DFT results

Crystal & Space group & Case & Method & Remark & ω$_{max}$(Γ) [cm-1] & expt. \\
\hline
CaCu$_{4}$Tl & F$\bar{4}$3m & - & vdW-DF-C09 & without LO-TO splitting & 259 & - \\
BaAs & P-6m2 & on the lattice of BaSb & PET-OMAD-S (machine-learned potential) & without LO-TO splitting & 173 & - \\
SnSi2Ge3 & Cm & - & r²SCAN & without LO-TO splitting & 462 & - \\
Li$_{2}$GeSSe$_{2}$ & Cmc2$_{1}$ & - & PET-OMAD-S (machine-learned potential) & without LO-TO splitting & 351 & - \\
N & P$\bar{1}$ & at 2 GPa & r2SCAN+D3(BJ) & doubtful: the differences between the cells may be largely numerical noise or rounding; without LO-TO splitting & 2419 & N2 (Pa-3) at ambient pressure: highest zone-centre phonon 2328 cm⁻¹ (Raman) \\
Y$_{2}$Ni$_{2}$Ga & Immm & -0.75% equibiaxial strain in (001) & r²SCAN & without LO-TO splitting & 216 & - \\
K3Cu3As2 & R-3m & - & PET-OMAD-S (machine-learned potential) & without LO-TO splitting & 291 & - \\
ZrRu$_{2}$Sn & Fm$\bar{3}$m & +1% equibiaxial strain in (001) & HISS & without LO-TO splitting & 236 & - \\
Cs2HgGeSe4 & I-42m & -3.6% uniaxial strain along [110], other dimensions held & r²SCAN & without LO-TO splitting & 268 & - \\
Ag$_{4}$Al & Immm & at 10 GPa & EAM (force field) & without LO-TO splitting & 281 & - \\
ordered Ga$_{1.5}$Al$_{1.5}$P$_{2}$Bi & Pmm2 & - & GGA-PBEsol & without LO-TO splitting & 429 & - \\
MgLa$_{2}$SiO$_{6}$ & R$\bar{3}$ & - & r²SCAN & without LO-TO splitting & 772 & - \\
In5AlP4As2 & P3m1 & +2.4% biaxial strain in the (0001) plane & r²SCAN & without LO-TO splitting & 421 & - \\
Mg$_{2}$ZrN$_{2}$ & P$\bar{3}$m1 & - & PET-OMat-S (machine-learned potential) & without LO-TO splitting & 470 & - \\
Ag$_{2}$CdGeS$_{4}$ & I$\bar{4}$2m & uniaxial strain ∥ [100]: -2% & r²SCAN & without LO-TO splitting & 374 & - \\
N3Cl & Cmc21 & at 8 GPa & LDA & without LO-TO splitting & 2221 & - \\
Pd$_{7}$Cu & Fm$\bar{3}$m & - & HSE & without LO-TO splitting & 235 & - \\
L12 VPd$_{3}$ & - & [111] axis strained by +2.25%, remaining dimensions unchanged & r²SCAN & not the ground state; without LO-TO splitting & 211 & - \\
Sn$_{2}$V$_{2}$CGe$_{3}$ & Pmm2 & using the Sn$_{2}$Si$_{2}$CGe$_{3}$ cell parameters & GGA-PBEsol & without LO-TO splitting & 529 & - \\
Cs2AgBiBr6 & Fm-3m & +1% biaxial strain in the (001) plane & r²SCAN & without LO-TO splitting & 172 & unstrained Cs2AgBiBr6 (Fm-3m): highest zone-centre phonon 175 cm⁻¹ (single crystal, Raman spectroscopy at 532 nm) \\
ordered In$_{0.25}$Ga$_{0.75}$As$_{0.5}$Sb$_{0.5}$ & Amm2 & at 6 GPa & PET-OMAD-S (machine-learned potential) & without LO-TO splitting & 265 & - \\
CdSnSeO6 & P312 & - & LDA & without LO-TO splitting & 667 & - \\
VPt$_{2}$S$_{6}$ & C2/m & using the SnPt$_{2}$S$_{6}$ cell parameters & rVV10 & without LO-TO splitting & 314 & - \\
In3S2 & R-3m & - & PET-OMat-S (machine-learned potential) & without LO-TO splitting & 232 & - \\